DFT results

- thorium titanium oxide (ThTiO<sub>4</sub>) (No. 141), gap: HSE06, wavelength: 589, thickness: 500: r2SCAN with independent particles and HSE06's gap, at 589 nm n at 589 nm (for ħω < direct E<sub>g</sub>) 2.02, double refraction at 589 nm (if that is longer than the direct-gap wavelength) 0.159
- SrCrF4 (R-3): the learned potential PET-OMATPES, at its own relaxed structure and not DFT's V<sub>0</sub> (MLIP-relaxed structure) 17.04 A^3/atom, formation energy ΔE<sub>f</sub> with structures relaxed and evaluated by a machine-learned interatomic potential -3.422 eV atom⁻¹, ΔE<sub>MLIP</sub> vs. competing phases (all phases MLIP-relaxed) 121 meV atom⁻¹; vs expt.: SrCrF4 (I4/mcm): volume = 14.64 Å³/atom (diffraction)
- mercury hafnium fluoride (HgHfF<sub>6</sub>) (No. 174): DFT-r2SCAN volume 13.0 A^3/atom
- K<sub>2</sub>Co(CO<sub>3</sub>)<sub>2</sub> (No. 2): r2SCAN+rVV10 volume 11.7 A^3/atom
- Sr2CrCl6 (P-1): r2SCAN+rVV10 E<sub>f</sub> -2.39 eV atom⁻¹
- sodium yttrium fluoride (NaY<sub>2</sub>F<sub>7</sub>) (No. 36): DFT-PBE E<sub>f</sub> -3.81 eV atom⁻¹
- Tl<sub>3</sub>SeF (No. 63): DFT-r2SCAN net magnetic moment μ 0.00 μB/atom
- sodium niobium technetium telluride (Na<sub>2</sub>Nb<sub>3</sub>Tc<sub>3</sub>Te<sub>6</sub>) (No. 174), share: 10: PBE0 with 10% exact exchange E<sub>g</sub> (PBE0, α = 10%) 0.82 eV
- KPdO<sub>2</sub>(NO<sub>3</sub>) (No. 143): r2SCAN+rVV10 calculated band gap E<sub>g</sub> 0.00 eV
- Y(HCO2)3 (R3m): DFT-r2SCAN E<sub>f</sub> -1.54 eV atom⁻¹
- Th3Ni3Sb4 (I-43d): r2SCAN with spin-orbit coupling VBM spin splitting (r2SCAN) 2 meV, conduction-band-edge spin splitting calculated with r²SCAN 0.000 meV, valence-band-edge valley splitting calculated with r²SCAN 2 meV
- rubidium cobalt fluoride (RbCoF<sub>4</sub>) (No. 127): r2SCAN+U fit to orders magnon bandwidth W from a fit to the energies of magnetic configurations 44 meV, Curie–Weiss temperature Θ<sub>CW</sub> from exchange parameters fitted to magnetic orderings -343 K, magnon velocity from energy mapping 17.7 km s⁻¹, molecular-field Néel point (fit to ordered spin states) 341 K